When Sr$_5$B$_4$TeO$_{14}$ (P4/mnc) is calculated with r²SCAN, the bulk modulus is 86 GPa. In experiments on BaO (Fm-3m), the bulk modulus is 68.5 GPa. We ran r²SCAN on NiAs-type BaO (P63/mmc) and found that its bulk modulus is 75 GPa. We ran r²SCAN+U on RbAg$_2$FeV$_2$O$_8$ (P$\bar{3}$) and found that its bulk modulus is 96 GPa. We ran r²SCAN on Cs$_2$TlF$_6$ (Fm$\bar{3}$m) and found that its bulk modulus is 15 GPa. When RbScHBP$_2$O$_9$ (P$\bar{1}$) is calculated with r²SCAN, the bulk modulus is 60 GPa. When Li$_3$Pd$_2$H$_4$ (C2/m) is calculated with r²SCAN, the bulk modulus is 47 GPa. Measurements on FeCo (Pm-3m) find a bulk modulus of 188 GPa (300 K). We ran r²SCAN on α′-FeCo and found that its bulk modulus is 201 GPa. When MgBeSe$_2$ (I$\bar{4}$2d) is calculated with r²SCAN, the bulk modulus is 63 GPa. When Cs$_2$Al$_2$Sb$_2$O$_7$ (P$\bar{3}$m1) is calculated with r²SCAN, the bulk modulus is 46 GPa. When NiAs-type NiBi (P63/mmc) is calculated with r²SCAN, the bulk modulus is 102 GPa. Measurements on Mg2GeO4 (Fd-3m) find a bulk modulus of 179 GPa (spinel, single crystal, 298 K, adiabatic). When Mg$_2$GeO$_4$ (Fd$\bar{3}$m) is calculated with r²SCAN, the bulk modulus is 177 GPa. When Ag$_3$BiTe$_4$ (I$\bar{4}$2m) is calculated with r²SCAN+rVV10, the bulk modulus is 45 GPa. When LiAlSeS (Pmm2) is calculated with r²SCAN+rVV10, the bulk modulus is 50 GPa. When CaY6S8 (Fm-3m) is calculated with r²SCAN, the bulk modulus is 84 GPa. When Gd2Mo3O12 (Pba2) is calculated with r²SCAN+U, the bulk modulus is 44 GPa. When Mg$_3$Ni (P4$_2$/mnm) is calculated with r²SCAN, the bulk modulus is 55 GPa. We ran r²SCAN on MgAl10O16 (Cm) and found that its bulk modulus is 207 GPa. When Mn$_3$Co$_4$Ga (R$\bar{3}$m) is calculated with r²SCAN, the bulk modulus is 174 GPa. When A15 Ta$_3$Sb is calculated with r²SCAN, the bulk modulus is 200 GPa. Experiment gives GaN (wurtzite, P63mc) a bulk modulus of 187 GPa (bulk material, high-pressure X-ray diffraction). When β-GaN is calculated with r²SCAN, the bulk modulus is 197 GPa. Measurements on MnTe2 (Pa-3) find a bulk modulus of 34.6 GPa (high-pressure neutron powder diffraction). When pyrite-type MnTe$_2$ (Pa$\bar{3}$) is calculated with r²SCAN, the bulk modulus is 42 GPa. When ordered CdSn$_{0.5}$Si$_{0.5}$P$_2$ (I$\bar{4}$) is calculated with r²SCAN+rVV10, the bulk modulus is 76 GPa. When ferroelectric RDP (RbH$_2$PO$_4$) is calculated with r²SCAN, the bulk modulus is 27 GPa. We ran r²SCAN on Na5ReO6 (C2/m) and found that its bulk modulus is 65 GPa.